Simulation summary

- alpha-SnWO₄: HSE computed lowest direct bandgap 2.15 eV, computed SOC-corrected band gap 2.05 eV; vs experiment: band gap = 1.7 eV (α, approximate); SnWO4 (β, P213): optical gap = 2.91 eV (powder, microcubes)
- LiZn₂GaS₄ (I4̄2m, no. 121): HSE computed lowest direct bandgap 3.80 eV, computed SOC-corrected band gap 3.78 eV
- AgIn₃As₂Te₂ (P4̄m2, no. 115): HSE computed lowest direct bandgap 0.38 eV, computed SOC-corrected band gap 0.22 eV, calculated density 5.71 g cm⁻³, formation energy ΔE_cp relative to the most competing phases 12 meV atom⁻¹
- Li₂Y₂B₂TeO₁₀ (P2₁/c, no. 14): r²SCAN computed lowest direct bandgap 4.12 eV
- ScInS3 (Cmc21): HSE computed lowest direct bandgap 2.74 eV
- Na2ZnO2 (P21/c): HSE computed lowest direct bandgap 3.14 eV
- Tl₃InO₆ (R3̄, no. 148): HSE computed lowest direct bandgap 0.82 eV
- ZrGe₂O₆ (P4₂/mnm, no. 136): HSE computed lowest direct bandgap 4.45 eV, computed SOC-corrected band gap 4.45 eV
- BaAlIO₆ (P312, no. 149): HSE computed lowest direct bandgap 5.07 eV, calculated density 4.98 g cm⁻³, formation energy ΔE_cp relative to the most competing phases -53 meV atom⁻¹
- CrOF₃ (P4₁, no. 76): r2SCAN+U computed lowest direct bandgap 2.13 eV
- diopside (CaMgSi2O6) (C2/c): HSE computed lowest direct bandgap 7.01 eV
- pyrochlore Y2Ti2O7 (Fd-3m): HSE computed lowest direct bandgap 4.52 eV
- TbO(NO₃) (Aem2, no. 39): HSE (remark: 4f levels left out) computed lowest direct bandgap 4.89 eV, computed SOC-corrected band gap 4.70 eV
- GdSb₂O₄I (P2₁/c, no. 14): HSE computed lowest direct bandgap 2.97 eV, computed SOC-corrected band gap 2.83 eV
- CuGa3As2Te2 (P-4m2): HSE computed lowest direct bandgap 0.92 eV, computed SOC-corrected band gap 0.74 eV
- MgMoTeO₆ (P2₁2₁2, no. 18): HSE computed lowest direct bandgap 4.28 eV
- K2NiP2 (Cmcm): HSE computed lowest direct bandgap 1.86 eV
- BaPdS₂ (Cmcm, no. 63): HSE computed lowest direct bandgap 1.31 eV, computed SOC-corrected band gap 1.31 eV
- Lu₈FeGe₃O₂₀ (P1, no. 1): HSE computed lowest direct bandgap 2.40 eV
- double perovskite La₂MgGeO₆: HSE computed lowest direct bandgap 6.24 eV, calculated density 6.69 g cm⁻³, formation energy ΔE_cp relative to the most competing phases 3 meV atom⁻¹
- Ba12NiRu3O28 (P1): HSE computed lowest direct bandgap 0.26 eV
- Ca₄Al₆CrO₁₆ (I4̄, no. 82): HSE computed lowest direct bandgap 4.26 eV
- SnTe (Pnma): HSE computed lowest direct bandgap 0.72 eV, computed SOC-corrected band gap 0.22 eV; vs experiment: SnTe (Fm-3m): band gap = 0.2 eV; SnTe (NaCl type, Fm-3m): band gap = 0.18 eV (300 K)
- ZnMoTeO₆ (P2₁2₁2, no. 18): r2SCAN+D4 computed lowest direct bandgap 3.43 eV
- SrAg2SnS4 (I222): r2SCAN+rVV10 computed lowest direct bandgap 1.14 eV
- VCl₃·6H₂O (P2₁/c, no. 14): HSE computed lowest direct bandgap 3.46 eV
- BiAsTe₃ (R3m, no. 160): HSE computed lowest direct bandgap 0.77 eV, computed SOC-corrected band gap 0.08 eV
- As₂Se₃ (C2/m, no. 12): HSE computed lowest direct bandgap 1.14 eV, computed SOC-corrected band gap 1.03 eV; vs experiment: As2Se3 (phase not stated): smallest direct gap = 2.2 eV (single crystal, optical absorption and photoconduction), optical gap = 1.78 eV (single crystal, 298 K, photon energy where absorption coefficient is 100 cm-1)
- U2V2O11 (P21/c): HSE computed lowest direct bandgap 4.27 eV
- SrGa₂As₂ (P2/m, no. 10): r2SCAN+rVV10 computed lowest direct bandgap 0.59 eV
- orthorhombic La₂TiO₅: HSE computed lowest direct bandgap 5.33 eV, calculated density 5.47 g cm⁻³, formation energy ΔE_cp relative to the most competing phases -38 meV atom⁻¹; vs experiment: density = 5500 kg/m³
- SrHfGeO₅ (C2/c, no. 15): HSE computed lowest direct bandgap 5.47 eV, computed SOC-corrected band gap 5.46 eV